formula  space group  case  theory  remark  result  measured
tetragonal Cd$_{2}$Hg$_{2}$Se$_{5}$Zn  I-4m2  uniaxially strained by +2% along [001]  HSE06 hybrid DFT  -  average transverse strain -0.816 %  -
orthorhombic Ta  Cccm  -  r2SCAN meta-GGA  -  mean atomic volume 18.4 Å³/atom  Ta (P-421m): volume 18.44 Å³/atom (295 K, diffraction)
orthorhombic Ga$_{3}$Nb$_{2}$Ti  Cmmm  -  r2SCAN meta-GGA  -  Debye temperature Θ$_{D}$ from the average sound velocity 366.2 K  -
orthorhombic AlBiPd$_{6}$  Amm2  -  OFR2  doubtful: it includes the strain energy of another functional's geometry  formation energy per atom -0.42 eV atom⁻¹  -
vacancy-ordered double perovskite Cl$_{6}$PtRb$_{2}$  Fm-3m  -  DFT (PBEsol)  -  frequency of the lowest Γ-point optical mode (negative values denote imaginary frequencies) 44.53 cm⁻¹; average electronic part of the relative permittivity 3.342; n$_{avg}$ (long-wavelength limit, mean over directions) 1.828; n$_{e}$ − n$_{o}$ 0.000  refractive index 1.817 (powder, at 589 nm, grain immersion in white light)
trigonal Mo$_{2}$S$_{7}$Ta$_{2}$Te  P3m1  uniaxially strained by +1% along [1-100]  SCAN+rVV10  -  DOS near E$_{F}$ (about ±0.4 eV) 0.353 states/eV per atom  -
cubic AgCdPdZn  F-43m  -  DFT (PBEsol)  -  elastic constant C$_{44}$ 51.94 GPa; VRH Poisson's ratio 0.433  -
hexagonal InMo$_{3}$O$_{9}$  P6mm  uniaxially strained by +2.4% along [0001]  HSE06 hybrid DFT  -  calculated E$_{gap}$ 0.00 eV  -
orthorhombic FO$_{2}$Pd  C222$_{1}$  -  HSE06 hybrid DFT  -  DOS near E$_{F}$ (about ±0.2 eV) 0.416 states/eV per atom  -
WMo2TiSe8  P3m1  -  rVV10  -  calculated E$_{gap}$ 0.00 eV  -
orthorhombic Al$_{2}$CdO$_{4}$  Imma  +1.5% (001) biaxial strain  HSE06 hybrid DFT  -  CBM effective mass 0.31 m_0  -
monoclinic ClO$_{3}$RbU  P2$_{1}$/m  uniaxially strained by +3% along [100]  DFT (PBEsol)  without LO-TO splitting  maximum zone-center phonon frequency (no LO-TO splitting) 815 cm⁻¹  -
MgHg3S4  P-43m  -  r2SCAN meta-GGA  -  mean atomic volume 25.1 Å³/atom  -
RbGeCl3  Cmcm  -  r2SCAN meta-GGA  -  orientationally averaged effective hole mass (harmonic average) 0.544 m_0; total-energy difference E − E_R-3 30.43 meV per atom  -
C3H6N8  P-1  +2% biaxial strain in the (001) plane  r2SCAN+D3(BJ)  -  a-axis lattice constant 6.255 Å; unit cell dimension b 7.132 Å; unit-cell parameter c 7.800 Å; volumetric mass density 1.755 g/cm^3; ⟨d$_{NN}$⟩ 1.165 Å; min. C–1NN distance 1.306 Å  -
InSc7N8  R-3m  -  SevenNet-0 (machine-learned potential)  -  frequency of the lowest Γ-point optical mode (negative values denote imaginary frequencies) 62.31 cm⁻¹  -